Computed values

With r2SCAN+rVV10, we obtain for Cu2 I1 O6 in #15 a calculated least direct gap of 0.40 eV.

With r2SCAN, we obtain for HfZrO4 in P-4m2 a volume of 11.2 Å³/atom.

With r2SCAN, we obtain for K3 Sb4 Y3 in #220 a density of 3.90 g/cm³, an energy above competing phases of 446 meV/atom and a cohesive energy of 3.13 eV/atom.

Calculations on La1 Rh1 in #63 with PBE yield a density of 8.39 g/cm³, an energy above competing phases of -35 meV/atom, a cohesive energy of 5.69 eV/atom and a states at Fermi level of 0.39 per eV per atom.

Calculations on Cl5 K1 Re1 in #15 with r2SCAN yield a largest atomic moment of 1.73 μB, a magnetisation of 0.00 T and a lead of parallel spins over the best other order of -5 meV per magnetic atom.

Calculations on H1 Mo1 O2 in #4 with HSE06 yield an energy of formation of -1.44 eV/atom.

Calculations on Cs3 F6 Tl1 in #225 with r2SCAN yield a volume of 24.1 Å³/atom. When Cs3 F6 Tl1 (I4/mmm) is measured, the volume is 22.22 Å³/atom (diffraction).

With r2SCAN+U+rVV10, we obtain for VCl4 in P2/c a volume of 23.6 Å³/atom.

Calculations on Au1 K1 Se1 in #63 with r2SCAN+rVV10 yield a volume of 28.6 Å³/atom. In the lab, it shows a volume of 29.27 Å³/atom (diffraction).

Calculations on As4 Ge3 O12 in #146 with PBE yield a volume of 25.9 Å³/atom.

Calculations on orthorhombic Bi₂Se₃ in #62 with r2SCAN+D4 yield a volume of 28.8 Å³/atom. In experiments on Bi2Se3 (Pnma), the volume is 28.11 Å³/atom (diffraction).

Calculations on Ca2 H4 Sr1 Te1 in #123 with r2SCAN yield a calculated band gap of 0.71 eV.

Calculations on Co3 Li4 O10 P2 in #5 (element: Li) with r2SCAN+U yield an energy above rivals once emptied of Li of 151 meV per atom.

With r2SCAN+U, we obtain for Cu1 Fe2 O6 Ti1 in #1 a calculated least direct gap of 1.11 eV.

With r2SCAN, we obtain for Cs3 F6 Y1 in #2 a net moment of 0.00 μB/atom.

Calculations on Fe2 O7 Sr4 in #12 with r2SCAN+U yield an energy of formation of -2.60 eV/atom.

Calculations on Os2 U1 in #194 with r2SCAN yield a net moment of 0.57 μB/atom.

With r2SCAN+U, we obtain for TiVF6 in P21/c a density of 3.13 g/cm³ and an energy above competing phases of -8 meV/atom.

Calculations on Au1 La1 Sb2 in #129 with r2SCAN+rVV10 yield a shear modulus of 30 GPa and a Young's modulus of 78 GPa.

With r2SCANh, we obtain for Ca1 Cu2 Se2 in #164 a calculated band gap of 1.85 eV.

Calculations on CeLu2WO6 in R3 with r2SCAN yield a volume of 13.7 Å³/atom.

Calculations on orthorhombic ZnSiN₂ with r2SCAN yield a density of 4.91 g/cm³, an energy above competing phases of -206 meV/atom and a cohesive energy of 4.90 eV/atom.

With PBE, we obtain for Yb4Ir7Sb6 in Im-3m a volume of 19.9 Å³/atom.

Calculations on As2 Ir1 K1 Pt1 in #119 (treated as non-magnetic) with r2SCAN yield a shear modulus of 33 GPa and a Young's modulus of 82 GPa.

With r2SCAN, we obtain for CsCl-type RbI a net moment of 0.00 μB/atom.

Calculations on Ca5Mg2Rh9B2 in P-6m2 with r2SCAN yield a net moment of 0.00 μB/atom.

With PBE, we obtain for Mo2SiS in Imm2 (no spin) a density of 7.07 g/cm³, a cohesive energy of 5.39 eV/atom and a states at Fermi level of 0.47 per eV per atom.

Calculations on Li2 Rh1 in #225 with r2SCAN yield a net moment of 0.00 μB/atom.

With r2SCAN+rVV10, we obtain for B2 S1 Se1 in #160 a density of 3.67 g/cm³, an energy above competing phases of 38 meV/atom and a cohesive energy of 4.90 eV/atom.

With r2SCAN, we obtain for Al1 Ni2 Sc1 in #225 a density of 5.80 g/cm³, a cohesive energy of 4.85 eV/atom and a states at Fermi level of 0.541 per eV per atom.

With r2SCAN+U fit to orders, Monte Carlo, we obtain for Mn1 O4 V1 in #109 (transition: Curie) a Curie temperature by the fit to orders of 216 K.

Calculations on Gd1 P4 Ru6 in #187 with r2SCAN yield a density of 9.58 g/cm³, a cohesive energy of 5.84 eV/atom and a states at Fermi level of 0.37 per eV per atom.